Simulation summary

## Ba3SrNb2O9 [P-3m1], -4.5% biaxial strain in the (10-10) plane, other dimensions held
r2SCAN+D3(BJ)+SOC results
energy relative to the unstrained structure: 57.17 meV atom⁻¹
mean in-plane normal stress in the tension-positive convention: -15.27 GPa

## Al4BSb5 [Imm2]
PET-OMAD-S (machine-learned potential) results
bulk modulus K: 56 GPa

## ordered Cs0.5K1.5AuSb [Pm, #6]
HSE results
calculated lowest direct band-gap energy E_dir: 1.419 eV

## ScAlN2 [P4/mmm], +1.2% biaxial strain in the (001) plane
DFT-LDA results
calculated lowest direct band-gap energy E_dir: 0.493 eV

## KRbZrClI3Br2 [P1]
DFT-LDA results
mixing energy relative to Rb2ZrClI3Br2 and K2ZrClI3Br2 in the Cm structure: 0.331 meV atom⁻¹

## CuIn2AsSe2 [I-4m2, #119]
r²SCAN results
remark: doubtful
lattice thermal conductivity κL along c at 300 K: 5.931 W/m-K

## NaInSe2 [I-42d]
r2SCAN+D3(BJ)-ATM results
atomic volume: 30 Å³ per atom
observed: NaInSe2 (R-3m): volume = 23.79 Å³/atom (diffraction)

## Al3N2P [Imm2, #44], (001) in-plane biaxial strain of -0.8%
GGA-PBEsol results
atomic volume: 13 Å³ per atom

## MgV2O6 [C2/m, #12], (001) in-plane biaxial strain of +1.6%
PET-MAD-S 1.6+D3(BJ) (machine-learned potential) results
energy relative to the unstrained structure: 1.745 meV atom⁻¹
mean in-plane normal stress in the tension-positive convention: 1.448 GPa

## PdMn7 [Fm-3m]
HISS results
remark: doubtful: the cells may be in different spin or electronic states, so their differences needn't come from the stated change
net magnetization: 3.3 μB per atom

## inverse Heusler Fe2CoSi, (001) in-plane biaxial strain of -0.75%
DFT-LDA results
net magnetization: 1.2 μB per atom
observed: unstrained Fe2CoSi (F-43m): saturation moment per atom = 1.22 μB (polycrystal, 5 K, SQUID magnetometry at 5 T)

## BaBi2Al2O7 [R32, #155], (0001) in-plane biaxial strain of -0.75%
DD-PBE0 results
calculated Eg: 5.7 eV

## AlInSSe2 [Cc, #9]
r²SCAN results
remark: doubtful
hole eff. mass (directional harmonic avg.): 0.841 m0

## BaV2O6 [C2/m]
HSE results
calculated lowest direct band-gap energy E_dir: 4.505 eV

## Zr2Al [I4/mcm, #140], lattice parameters set to Zr2Si values
r²SCAN results
average distance from each atom to its closest neighbor: 2.761 Å
mean bond length between the Al site and its 10 nearest neighbours: 2.810 Å

## ErMnCo4 [F-43m, #216]
GGA-PBEsol results
formation energy from the elements: -0.1 eV per atom

## CsSnH [Ama2, #40]
r2SCAN+SOC results
calculated lowest direct band-gap energy E_dir: 0.858 eV

## SrScAlTeSe3 [Aem2, #39]
r²SCAN results
lowest zone-centre optic mode frequency (negative when imaginary): 50.37 1/cm
average high-frequency dielectric constant: 5.748
zero-frequency electronic refractive index (directional average): 2.397

## ordered Sc0.25Al0.75N [Pm, #6]
HSE results
calculated Eg: 4.9 eV

## Ti5Mn3Ge4 [C2/m, #12]
r²SCAN results
remark: doubtful
atomic volume: 15 Å³ per atom

## SrAuH3 [R3m]
SG4 results
formation energy from the elements: -0.3 eV per atom

## Pb3MgS2Se2 [R-3m, #166]
HSE results
calculated lowest direct band-gap energy E_dir: 1.080 eV

## VCo3Al2 [P4/mmm], on the lattice of ZrCo3Al2
r2SCAN+rVV10 results
calculated Eg: 0.0 eV

## BiAlF6 [R-3, #148]
optB88-vdW results
calculated lowest direct band-gap energy E_dir: 5.301 eV